Computed values

Pd3PtNi8 in C2/m | PBEsol | net magnetization: 0.55 μB per atom
tetragonal Bi2ClO4Y in P4/mmm, No. 123 | PBE | lowest Γ-point phonon frequency excluding acoustic modes (imaginary reported as negative): 52.50 cm⁻¹ | average ε_∞: 5.495 | mean long-wavelength refractive index: 2.344
monoclinic HfO2 in C2/m, No. 12, +0.8% (100) biaxial strain | r2SCAN | cell length a: 13.01 Å | b: 3.981 Å | unit-cell edge length c: 7.017 Å | mass per unit volume: 8.075 g/cc | mean nearest-neighbour distance: 1.990 Å | smallest first-neighbour distance of oxygen: 1.912 Å [measured: unstrained HfO2 (tetragonal, P42/nmc): density 10.01 g/cm³ (high-temperature phase)]
chalcopyrite CuGaTe2 | r2SCAN | mean atomic volume: 27.3 Å^3/atom
rhombohedral CuGaO6Sn2 in R3, No. 146 | MACE-MPA-0 (machine-learned potential) | lowest Γ-point phonon frequency excluding acoustic modes (imaginary reported as negative): 59.30 cm⁻¹
Cd2YNbO6 in Cc | r2SCAN | formation energy per atom: -2.45 eV per atom
orthorhombic As2Ga3P in Imm2, No. 44 | TPSS | hole eff. mass (directional harmonic avg.): 0.132 m_0
Cs4ZnHgCl8 in Pm | r2SCAN | cell length a: 7.108 Å | b: 7.404 Å | unit-cell edge length c: 9.997 Å | mass per unit volume: 3.647 g/cc | mean nearest-neighbour distance: 2.696 Å | lattice angle β of the conventional cell: 110.7 °
hexagonal CrN in P6_3/mmc, No. 194, in the MoN lattice | r2SCAN | net magnetization: 1.50 μB per atom
orthorhombic MoNbSi6W in Fmm2, No. 42, +2.4% (001) biaxial strain | revTPSS | electronic density of states near the Fermi level (within about 0.2 eV): 0.300 states/eV per atom
orthorhombic Br2Pb in Pnma, No. 62, -2% uniaxial deformation along [100] | rev-vdW-DF2 | cell length a: 7.389 Å | b: 4.494 Å | unit-cell edge length c: 12.99 Å | mass per unit volume: 5.650 g/cc | mean nearest-neighbour distance: 3.041 Å | smallest first-neighbour distance of lead: 3.041 Å [measured: unstrained Br2Pb (orthorhombic, Pnma): density 6.71 g/cm³ (calculated density, presumably from X-ray cell)]
CInZr2 MAX phase in P6_3/mmc, No. 194, -1.5% (0001) biaxial strain | PBEsol | calculated band gap E_g: 0.00 eV
rhombohedral N2NaTa in R-3m, No. 166, +1.5% (0001) biaxial strain | PBEsol | energy relative to the unstrained structure: 7.792 meV atom⁻¹ | mean biaxial stress (tension positive): 7.020 GPa
rhombohedral CaO2Zn in R3m, No. 160 | PBEsol | mean atomic volume: 14.4 Å^3/atom
cubic ordered NiGa0.5Al0.5 in Fm-3m, No. 225 | MS2 | electronic density of states near the Fermi level (within about 0.2 eV): 0.421 states/eV per atom | average Fermi velocity: 7.217 10⁵ m/s
B4 MgO, +1% (10-10) biaxial strain | PBE | unit-cell edge length c: 5.164 Å | mass per unit volume: 2.728 g/cc | mean nearest-neighbour distance: 1.994 Å | smallest first-neighbour distance of oxygen: 1.994 Å | longest O–X distance (X = first-shell neighbor): 2.011 Å | out-of-plane strain ε_⊥ for the (10-10) orientation: -0.950 % [measured: unstrained MgO (magnesia, Fm-3m): density 3.58 g/cm³]
hexagonal Se2SnZn in P-6m2, No. 187, in the SnZnS2 lattice | rev-vdW-DF2 | mean nearest-neighbour distance: 2.512 Å | average Se-site bond length (first coordination sphere): 2.554 Å
SiGeC14 in Imm2, +1.5% biaxial strain in the (100) plane, other dimensions held | PBE | calculated band gap E_g: 1.29 eV
Nb2S2SeTe in P3m1 | vdW-DF | mean atomic volume: 24.6 Å^3/atom
orthorhombic Si8TaTi2Zr in Amm2, No. 38 | r2SCAN | electronic density of states near the Fermi level (within about 0.4 eV): 0.323 states/eV per atom
AuScTe2 in R3m | PET-OMat-S (machine-learned potential) | C44: 1.57 GPa | Hill-averaged Poisson ratio: 0.365 | longitudinal wave speed c_L in a polycrystal: 1.751 km s⁻¹ | transverse elastic wave velocity in the polycrystal: 0.809 km s⁻¹ | Debye temperature from elastic wave velocities: 83.63 K
trigonal MoTe8V2W in P3m1, No. 156, +1% (0001) biaxial strain, out-of-plane dimension fixed | rev-vdW-DF2 | net magnetization: 0.15 μB per atom
trigonal C3GeSi3Sn in P3m1, No. 156 | GFN1-xTB (tight binding) | lowest Γ-point phonon frequency excluding acoustic modes (imaginary reported as negative): 46.85 cm⁻¹
orthorhombic CoFeNiPt in Pmmm, No. 47, +2% uniaxial deformation along [010] | EAM (force field) | mean atomic volume: 11.8 Å^3/atom
PtAuGe2 in Pnnm | PBE (remark: doubtful: it includes the strain energy of another functional's geometry) | formation energy per atom: -0.10 eV per atom
ω-Ta | RPBE | mean atomic volume: 19.0 Å^3/atom [measured: Ta (P-421m): volume 18.34 Å³/atom (diffraction)]
orthorhombic Al13Co2Pb in Amm2, No. 38 | LAK | electronic density of states near the Fermi level (within about 0.4 eV): 0.485 states/eV per atom
tetragonal C2MnOs4P in I4/mcm, No. 140 | PBE | net magnetization: 0.27 μB per atom
trigonal ordered Sn0.25Si0.75O2 in P3m1, No. 156 | PBEsol | formation energy per atom: -2.17 eV per atom
PbHfO2S in P4/mmm | RPBE | calculated minimum direct band gap: 1.694 eV
monoclinic Ag3Co2Cu in P2/m, No. 10, at 1.5 GPa | PBE | electronic density of states near the Fermi level (within about 0.2 eV): 0.881 states/eV per atom | degree of spin polarisation around E_F: -66.13 % | maximum site-projected spin moment: 1.732 Bohr magnetons
tetragonal IrMn in P4/mmm, No. 123 | LDA (remark: doubtful) | maximum site-projected spin moment: 0.746 Bohr magnetons